First-principles data

Q: What does DFT-r2SCAN give for CaSiO3 perovskite [I4/mcm, No. 140]?
A: The m*_DOS,e is 0.42 m₀, the m*_DOS,h is 3.48 m₀, the smallest splitting between the lowest and next conduction bands near the conduction band minimum is 0.73 eV, the smallest principal value of the conduction-band effective mass tensor is 0.41 m₀, the largest principal value of the conduction-band effective mass tensor is 0.43 m₀ and the splitting between the spin-up and spin-down conduction band minima is 0.00 eV.

Experimentally, NiTe2 (P-3m1) has a bulk modulus of 53.3 GPa (synchrotron powder XRD at room temperature).
Task: estimate the DFT-r2SCAN result for orthorhombic NiTe2 [Pnnm, No. 58].
Answer: bulk modulus K 77 GPa

Task: estimate the DFT-r2SCAN result for orthorhombic TiSiO4 [Cmcm, No. 63].
Answer: volume 10.9 Å3/atom

Task: estimate the DFT-r2SCAN result for trigonal ScNi3Al2 [P-3m1, No. 164].
Answer: formation enthalpy -0.61 eV atom⁻¹

Q: What does r2SCAN+rVV10 give for trigonal Pd2OsTe6 [P-31m, No. 162]?
A: The ρ_calc is 8.84 g cm⁻³, the energy relative to the most stable decomposition products is 75 meV per atom, the cohesive energy (E_coh) is 3.82 eV atom⁻¹ and the D(EF) is 0.58 per eV per atom.

Q: What does DFT-r2SCAN give for a (010)-oriented monoclinic Ag2HgSiSeS3 surface [Cm, No. 8]?
A: The surface energy is 0.34 J/m2.

Q: What does r2SCAN+rVV10 give for the (201) surface of Tl3ScIn2Se6 [C2/m]?
A: The surface energy is 0.40 J/m2.

Q: What does DFT-r2SCAN give for rhombohedral Nb4Pd7Mo8Se8S16 [R3m, No. 160]?
A: The bulk modulus K is 87 GPa.

Task: estimate the r2SCAN+rVV10 result for triclinic GaAlGe5O13 [P-1, No. 2].
Answer: ρ_calc 5.99 g cm⁻³, energy relative to the most stable decomposition products 22 meV per atom and cohesive energy (E_coh) 5.30 eV atom⁻¹

Q: What does r2SCAN+rVV10 give for monoclinic CsNbWO5F2 [P21, No. 4]?
A: The ρ_calc is 5.71 g cm⁻³, the energy relative to the most stable decomposition products is 14 meV per atom and the cohesive energy (E_coh) is 6.03 eV atom⁻¹.

Task: estimate the DFT-r2SCAN result for rhombohedral RbZn2VMoO8 [R3, No. 146].
Answer: formation enthalpy -2.14 eV atom⁻¹

Task: estimate the DFT-r2SCAN result for Ba4Sr3IClF12 [P-6].
Answer: shear modulus μ 20 GPa and Young's modulus 54 GPa

Task: estimate the DFT-r2SCAN result for orthorhombic Ta2NbC3 [Immm, No. 71].
Answer: magnetization M 0.00 μB per atom

Q: What does DFT-r2SCAN give for orthorhombic SrRh [Cmcm, No. 63]?
A: The ρ_calc is 5.74 g cm⁻³, the energy relative to the most stable decomposition products is 2 meV per atom, the cohesive energy (E_coh) is 3.85 eV atom⁻¹ and the D(EF) is 0.57 per eV per atom.

Task: estimate the r2SCANh result for MnAlN2 [I-42d] (remark: the magnetic order is undecided).
Answer: maximum local moment m_max 3.28 μB and μ_0M_s 0.00 T

Task: estimate the the study of a defect (r2SCAN+rVV10, against HSE06's band edges) result for interstitial H in In8Al4SbAs11 [Pm].
Answer: ΔEf of the defect at midgap under optimal growth conditions for its formation 1.79 eV

Q: What does DFT-r2SCAN give for Ir8ZnGa5As [P4mm]?
A: The magnetization M is 0.00 μB per atom.

Task: estimate the DFT-r2SCAN result for a (110)-oriented cubic WGe surface [P213, No. 198].
Answer: E_vac − EF 4.69 eV

Q: What does DFT-HSE06 give for monoclinic Ca2Si3O8 [P21/c, No. 14]?
A: The calculated bandgap is 6.19 eV.

Q: What does DFT-r2SCAN give for a (10-10)-oriented hexagonal Zr5AgGa3 surface [P63/mcm, No. 193]?
A: The surface energy is 1.59 J/m2.

Q: What does r2SCAN+rVV10 give for spinel Y2MgTe4?
A: The volume is 34.8 Å3/atom.

In the lab, SiC (cubic, F-43m) shows a bulk modulus of 225 GPa.
Task: estimate the DFT-r2SCAN result for SiC [Cmc21].
Answer: bulk modulus K 217 GPa

Q: What does DFT-PBEsol give for a (210)-oriented cubic Sc4Ti4WRu6Ir surface [Fm-3m, No. 225]?
A: The surface energy is 2.48 J/m2.

Task: estimate the DFT-r2SCAN result for Ti(CO3)2 [R-3].
Answer: ρ_calc 2.65 g cm⁻³ and cohesive energy (E_coh) 6.04 eV atom⁻¹